Simulation summary

Formula & Space group & System & experiment & Functional & Remark & Result \\
\hline
F6NO2V & Cmmm, no. 65 & - & - & HSE06+D3(BJ) & - & lowest optical phonon frequency at Γ (imaginary shown as negative) 26.93 cm-1 \\
PtBiTe & Pmn21 & - & - & HSE & - & mean atomic volume 26.0 Å³ per atom \\
ordered Hf0.5Ti0.5Au & P4mm, no. 99 & - & - & LDA & - & N(E) within ~0.2 eV of E_F 0.509 states/eV per atom; mean Fermi velocity ⟨v_F⟩ 4.453 10⁵ m/s \\
CsRbGa2O4 & I-4 & - & - & GGA-PBEsol & - & m_h* (harmonic average over directions) 2.179 m_0; modulus of rigidity (Hill average) 26.87 GPa; VRH-averaged elastic modulus E 71.39 GPa; single-crystal elastic constant C11 137.0 GPa; single-crystal elastic constant C12 40.18 GPa; single-crystal elastic constant C13 56.05 GPa \\
MgHgZn2S4 (magnesium mercury zinc sulfide) & R3m, no. 160 & - & - & DD-RSH-CAM & - & calculated E_gap 2.47 eV \\
AgCu2AlO4 (silver copper aluminum oxide) & I-42m, no. 121 & - & - & GGA-PBEsol & without LO-TO splitting & maximum zone-center phonon frequency (no LO-TO splitting) 670 cm-1 \\
LiRbNa2Se2 (lithium rubidium sodium selenide) & P4mm, no. 99 & - & - & PET-OMat-S+D3(BJ) (machine-learned potential) & - & formation energy -1.00 eV atom⁻¹ \\
TiNi2Si2 (titanium nickel silicide) & Fmmm, no. 69 & - & - & MACE-MPA-0 (machine-learned potential) & - & highest zone-center phonon frequency of the computed cell 479.7 cm-1 \\
VBiO5 & C2/c & -0.75% biaxial strain in the (001) plane & - & GGA-PBEsol & without LO-TO splitting & maximum zone-center phonon frequency (no LO-TO splitting) 883 cm-1 \\
N5PRb2 & Fmmm, no. 69 & - & - & GGA-PBEsol & - & formation energy -0.03 eV atom⁻¹ \\
CdIn2P4Si & I-42m, no. 121 & - & - & PET-OMAD-S (machine-learned potential) & - & modulus of rigidity (Hill average) 34.43 GPa; VRH-averaged elastic modulus E 89.16 GPa; single-crystal elastic constant C11 104.3 GPa; single-crystal elastic constant C12 56.94 GPa; single-crystal elastic constant C13 57.66 GPa; single-crystal elastic constant C33 99.20 GPa \\
Sc-Ag-Cu-In compound ScAgCuIn & F-43m, no. 216 & - & - & r2SCAN+rVV10 & - & mean atomic volume 17.4 Å³ per atom \\
ordered Zr0.75Ti0.25S2 & P1, no. 1 & - & - & HSE & - & calculated E_gap 1.30 eV \\
V-Cu-Ni compound VCuNi & P-6m2, no. 187 & - & - & vdW-DF & - & formation energy 0.04 eV atom⁻¹ \\
GeS3SnTe & P3m1, no. 156 & - & - & LDA & - & mean atomic volume 21.6 Å³ per atom \\
GaSnSe3 (gallium tin selenide) & P-31m, no. 162 & - & - & rVV10 & - & lowest optical phonon frequency at Γ (imaginary shown as negative) 28.35 cm-1 \\
SnWO5 & Amm2 & - & - & HSE & - & calculated direct band gap 1.753 eV; m_h* (harmonic average over directions) 2.093 m_0 \\
In2Ga2AsSb2P & Pm & - & - & HSE & - & calculated E_gap 0.23 eV \\
AgGaGeSe4 & I-4, no. 82 & +2.4% uniaxial strain along [100], other dimensions held & - & GGA-PBEsol & doubtful & ε(0) 12.2 \\
CoPt2Cu3 & Cmcm & - & - & HSE12 & - & calculated E_gap 0.00 eV \\
BaSe2Te & P4mm, no. 99 & -2% biaxial strain in the (001) plane & - & r²SCAN & doubtful: the k-points may have missed a band edge, or a crossing of bands & N(E) within ~0.2 eV of E_F 0.006 states/eV per atom \\
Y-Sc-Au-Ag compound YScAuAg & P4mm, no. 99 & - & - & GGA-PBEsol & - & N(E) within ~0.2 eV of E_F 0.741 states/eV per atom; mean Fermi velocity ⟨v_F⟩ 4.284 10⁵ m/s; modulus of rigidity (Hill average) 36.12 GPa; VRH-averaged elastic modulus E 95.98 GPa; single-crystal elastic constant C11 132.0 GPa; single-crystal elastic constant C12 68.31 GPa \\
Cu2F6Te & P-31m, no. 162 & - & - & GGA-PBEsol & - & m_e* 0.55 m_0 \\
ordered In0.75Al0.25As & P3m1, no. 156 & - & - & GGA-PBEsol & - & mean atomic volume 26.8 Å³ per atom \\
O4SiZn2 & I-42m, no. 121 & - & - & GGA-PBEsol & - & single-crystal elastic constant C13 96.65 GPa; single-crystal elastic constant C33 128.8 GPa; single-crystal elastic constant C44 54.08 GPa; ν (Hill average) 0.352; isotropic aggregate V_P 5.998 km/s; polycrystalline shear wave velocity 2.866 km/s \\
Ni-Au-Zn compound NiAu2Zn & P4/mmm, no. 123 & - & - & HSE & - & formation energy -0.14 eV atom⁻¹ \\
CuPS3 & P42/mnm, no. 136 & - & band gap 2.2 eV (298 K, UV-vis diffuse reflectance) & HSE & - & calculated direct band gap 2.415 eV \\
Ba4O3 (barium oxide) & P-43m, no. 215 & +3.6% biaxial strain in the (111) plane, other dimensions held & - & r²SCAN & without LO-TO splitting & maximum zone-center phonon frequency (no LO-TO splitting) 303 cm-1 \\
CdN6 (cadmium nitride) & C2, no. 5 & +2.4% uniaxial strain along [100], other dimensions held & - & GGA-PBEsol & without LO-TO splitting & maximum zone-center phonon frequency (no LO-TO splitting) 2168 cm-1 \\
ordered Rb0.8K0.2H & R-3m, no. 166 & - & - & AM05 & doubtful: it includes the strain energy of another functional's geometry & formation energy -0.15 eV atom⁻¹ \\
CsY2TlS4 (cesium yttrium thallium sulfide) & P-6m2, no. 187 & - & - & r²SCAN & - & formation energy -1.97 eV atom⁻¹ \\
CaScSb (calcium scandium antimonide) & I4/mmm, no. 139 & - & - & r²SCAN & without LO-TO splitting & maximum zone-center phonon frequency (no LO-TO splitting) 240 cm-1 \\